[GGA-PBE] NaO (space group Immm, orthorhombic), -1.2% equibiaxial strain in (010) (remark: without LO-TO splitting): highest Γ-point phonon frequency = 828 1/cm; vs lab value: unstrained NaO (P-62m): highest zone-centre phonon 794 cm⁻¹ (powder, Raman)
[GGA-PBEsol] SnHf2WS8 (space group C2/m, monoclinic): volume per atom = 22.0 Å^3/atom
[PET-OMAD-S (machine-learned potential)] PbCdTi2 (space group Pmmm, orthorhombic): compression modulus = 95 GPa
[HSE] MgY2Se4 (space group P3m1, trigonal), 1.5 GPa: theoretical direct gap E_g,dir = 1.430 eV
[MS2] 3C-SiC (space group F-43m, cubic): theoretical bandgap energy = 1.67 eV; vs lab value: band gap 2.3 eV (3C, indirect)
[r²SCAN] InS, sheet, +1.5% uniaxial strain in its plane, at right angles to a shortest lattice vector: ionization potential (IP) = 6.58 eV
[HSEsol] VMoS4 (space group P-6m2, hexagonal), 2 GPa: largest atomic spin magnetic moment = 1.096 Bohr magnetons
[r²SCAN] SnBaS2 (space group P21/c, monoclinic): volume per atom = 29.7 Å^3/atom; vs lab value: volume 28.57 Å³/atom (diffraction)
[GGA-PBEsol] InN: lowest optical phonon frequency at Γ (imaginary shown as negative) = 83.61 1/cm
[MACE-MPA-0 (machine-learned potential)] Ge15Si (space group Pm, monoclinic), -1.5% strain applied along the [010] axis: volume per atom = 23.1 Å^3/atom
[PET-OMAD-S (machine-learned potential)] CuRuTaTi (space group F-43m, cubic): heat of formation = -0.17 eV atom⁻¹
[PBE+D3(BJ)] Sn3S5Se (space group P3m1, trigonal): average electron effective mass = 0.37 m₀